Computed values

Experiment gives CuF2 (P21/c) an ordered moment of 0.75 μB (for Cu, at 1.9 K, by neutron diffraction, on a powder). We ran LDA on CuF2 in Cmce (remark: not the ground state) and found that its maximum local spin moment is 0.430 Bohr magnetons.

When TiMnTe₄ in #164 ((0001) in-plane biaxial strain of +3%) is calculated with HSE12s, the maximum local spin moment is 4.150 Bohr magnetons.

We ran PBEsol on K₂NaUF₆ in #225 and found that its maximum local spin moment is 2.168 Bohr magnetons.

Experiment gives NiPS3 (C2/m) an ordered moment of 1.05 μB (monoclinic layered honeycomb, for Ni, quoted from earlier experiment). We ran LDA on NiPS₃ in #12 and found that its maximum local spin moment is 0.982 Bohr magnetons.

When β-U₃O₈ is calculated with r2SCAN, the maximum local spin moment is 0.877 Bohr magnetons and the total-energy difference E − E_Cmmm is -5.65 meV atom⁻¹.

When RbH3Cu2S2O10 in C2/m (on the lattice of KH3Cu2S2O10) is calculated with LDA+U, the maximum local spin moment is 0.683 Bohr magnetons.

When BaVAs₂O₈ in #12 is calculated with HSE06, the maximum local spin moment is 0.985 Bohr magnetons.

As measured, Ba2NiOsO6 (Fm-3m) has an ordered moment of 2.13 μB (for Ni, 5 K, neutron powder diffraction in 45 kOe). We ran HSE06 on Ba2NiOsO6 in Fm-3m and found that its maximum local spin moment is 1.744 Bohr magnetons.

When BaFe₄O₇ in #176 (uniaxial strain ∥ [11̄00]: +0.75%) is calculated with r2SCAN (remark: not the ground state), the maximum local spin moment is 4.105 Bohr magnetons, the ΔE vs. the undeformed cell is 0.305 meV atom⁻¹ and the uniaxial stress σ (positive in tension) is 0.924 GPa.

We ran HSE06 on KGdTe2 in R-3m and found that its maximum local spin moment is 6.887 Bohr magnetons.

When Au₄CoSn₂S₇ in #5 is calculated with PBEsol (remark: not the ground state), the maximum local spin moment is 1.988 Bohr magnetons.

We ran HSE06 on SrCuCl₄ in #140 and found that its maximum local spin moment is 0.633 Bohr magnetons.

We ran HSE06 on SrRhAg₂F₈ in #119 and found that its maximum local spin moment is 1.070 Bohr magnetons.

Experimentally, CsMnSb (P4/nmm) has an ordered moment of 4.31 μB (for Mn, at 10 K, by neutron diffraction). We ran r2SCAN+rVV10 on CsMnSb in P4/nmm and found that its maximum local spin moment is 4.101 Bohr magnetons.

We ran HSE03 on CrMn₂I₆ in #12 and found that its maximum local spin moment is 4.540 Bohr magnetons.

We ran HSE06 on CuCr4AlSe8 in F-43m (+1% uniaxial strain along [110]) and found that its maximum local spin moment is 3.198 Bohr magnetons.